First-principles data

tetragonal AlScBa (P4/nmm, tetragonal), constrained to the BaScSn lattice by DFT (r2SCAN) → near-Fermi-level density of states (DOS, window half-width ≈ 0.2 eV) 0.454 states/eV per atom
hexagonal HfTiCAs (P63mc, hexagonal), constrained to the TiNbCAs lattice by hybrid DFT (HSE06) → near-Fermi-level density of states (DOS, window half-width ≈ 0.2 eV) 0.462 states/eV per atom
hcp Rh (P63/mmc, hexagonal) by LDA+SOC → near-Fermi-level density of states (DOS, window half-width ≈ 0.2 eV) 1.647 states/eV per atom, mean carrier speed at the Fermi energy 3.963 10⁵ m/s
cubic AlCoIrTi (F-43m, cubic), constrained to the HfIrCoAl lattice by hybrid DFT (HSE06) → near-Fermi-level density of states (DOS, window half-width ≈ 0.2 eV) 0.227 states/eV per atom, spin polarization around the Fermi energy 100 %, largest local spin magnetic moment μ_spin 1.738 μB
tetragonal PtZrY (P4/nmm, tetragonal) by DFT-PBEsol → near-Fermi-level density of states (DOS, window half-width ≈ 0.2 eV) 0.926 states/eV per atom, Hill-averaged shear modulus G_H 30.79 GPa, Young's modulus E in the Hill approximation 83.78 GPa, C11 143.4 GPa, C12 59.01 GPa, C13 85.40 GPa
rhombohedral Al3MoY2 (R-3m, rhombohedral), constrained to the Sc2MoAl3 lattice by rSCAN → near-Fermi-level density of states (DOS, window half-width ≈ 0.2 eV) 0.662 states/eV per atom
tetragonal IrNb (P4/mmm, tetragonal), -1.5% strain applied along the [100] axis by hybrid DFT (HSE06) → near-Fermi-level density of states (DOS, window half-width ≈ 0.2 eV) 0.663 states/eV per atom, mean carrier speed at the Fermi energy 7.444 10⁵ m/s
monoclinic InCu2 (C2/c, monoclinic), -1.2% (010) biaxial strain by r2SCAN+SOC → near-Fermi-level density of states (DOS, window half-width ≈ 0.2 eV) 0.273 states/eV per atom, energy relative to the unstrained structure 2.445 meV atom⁻¹, half-trace of the in-plane stress tensor (compression negative) -2.108 GPa
B2 CoGa (Pm-3m), +2% uniaxial strain along [001], other dimensions held by DFT-PBEsol (remark: doubtful: the average over energy may be far from the value at the Fermi level itself, and can even change the other way) → near-Fermi-level density of states (DOS, window half-width ≈ 0.2 eV) 0.676 states/eV per atom, mean carrier speed at the Fermi energy 2.693 10⁵ m/s
orthorhombic CuTiB (Cmcm, orthorhombic), -2.25% (001) biaxial strain by DFT (r2SCAN) → near-Fermi-level density of states (DOS, window half-width ≈ 0.2 eV) 0.321 states/eV per atom, energy relative to the unstrained structure 13.94 meV atom⁻¹, half-trace of the in-plane stress tensor (compression negative) -9.472 GPa
tetragonal Ca4GeAs (P4/mmm, tetragonal) by DFT (LDA) → near-Fermi-level density of states (DOS, window half-width ≈ 0.2 eV) 0.513 states/eV per atom
tetragonal PtLa2CaO (P4/mmm, tetragonal) by hybrid DFT (HSE06) → near-Fermi-level density of states (DOS, window half-width ≈ 0.2 eV) 0.543 states/eV per atom
orthorhombic CuLiSc4 (Cmmm, orthorhombic) by r2SCAN+SOC → near-Fermi-level density of states (DOS, window half-width ≈ 0.2 eV) 0.934 states/eV per atom, largest local spin magnetic moment μ_spin 0.392 μB, largest absolute orbital contribution to an atom's magnetic moment 0.003 μB
monoclinic CdNbCl4 (C2/m, monoclinic) by LAK → near-Fermi-level density of states (DOS, window half-width ≈ 0.2 eV) 0.216 states/eV per atom
tetragonal AlFeMnMo (P4mm, tetragonal) by hybrid DFT (HSE06) → near-Fermi-level density of states (DOS, window half-width ≈ 0.2 eV) 0.197 states/eV per atom, mean carrier speed at the Fermi energy 4.031 10⁵ m/s, Hill-averaged shear modulus G_H 157.8 GPa, Young's modulus E in the Hill approximation 387.0 GPa, C11 470.3 GPa, C12 137.0 GPa
full-Heusler AlFeCo2, -2% (001) biaxial strain by hybrid DFT (HSE06) → near-Fermi-level density of states (DOS, window half-width ≈ 0.2 eV) 0.225 states/eV per atom, spin polarization around the Fermi energy 25.40 %, largest local spin magnetic moment μ_spin 3.156 μB, energy relative to the unstrained structure 7.179 meV atom⁻¹, half-trace of the in-plane stress tensor (compression negative) -5.971 GPa [measured: CoFe0.5Al0.5 (Pm-3m): ordered moment 2.68 μB (film, 10 nm, for Fe, 300 K, XMCD sum rules)]
hexagonal GaPt2Mg4Ge (P-6m2, hexagonal) by r2SCAN+SOC → near-Fermi-level density of states (DOS, window half-width ≈ 0.2 eV) 0.152 states/eV per atom
LaInSiSn (Pmmm) by SCAN+rVV10 → near-Fermi-level density of states (DOS, window half-width ≈ 0.2 eV) 0.472 states/eV per atom, mean carrier speed at the Fermi energy 7.509 10⁵ m/s
GdCuMnGe2 (I-4m2) by HISS → near-Fermi-level density of states (DOS, window half-width ≈ 0.2 eV) 0.294 states/eV per atom, spin polarization around the Fermi energy -51.05 %, largest local spin magnetic moment μ_spin 7.143 μB
TaRh2Al (P4/mmm), on the lattice of WRh2Al by DFT (r2SCAN) → near-Fermi-level density of states (DOS, window half-width ≈ 0.2 eV) 0.437 states/eV per atom, mean carrier speed at the Fermi energy 6.728 10⁵ m/s
trigonal TiHf2Te6 (P-3m1, trigonal), -2% (0001) biaxial strain by rVV10 → near-Fermi-level density of states (DOS, window half-width ≈ 0.2 eV) 0.389 states/eV per atom, energy relative to the unstrained structure 6.620 meV atom⁻¹, half-trace of the in-plane stress tensor (compression negative) -1.651 GPa
orthorhombic TiHf2CN2 (Imm2, orthorhombic) by DFT (r2SCAN) → near-Fermi-level density of states (DOS, window half-width ≈ 0.2 eV) 0.307 states/eV per atom, orientationally averaged unscreened plasma frequency 6.209 eV, orientationally averaged ρλ figure of merit 9.759 10⁻¹⁶ Ω m²
trigonal InAl2P2Bi (P3m1, trigonal) by DFT (r2SCAN) (remark: doubtful) → near-Fermi-level density of states (DOS, window half-width ≈ 0.2 eV) 0.342 states/eV per atom
rhombohedral Cu3Ca2Si (R-3m, rhombohedral), constrained to the Ca2Ir3Si lattice by SG4 → near-Fermi-level density of states (DOS, window half-width ≈ 0.2 eV) 0.396 states/eV per atom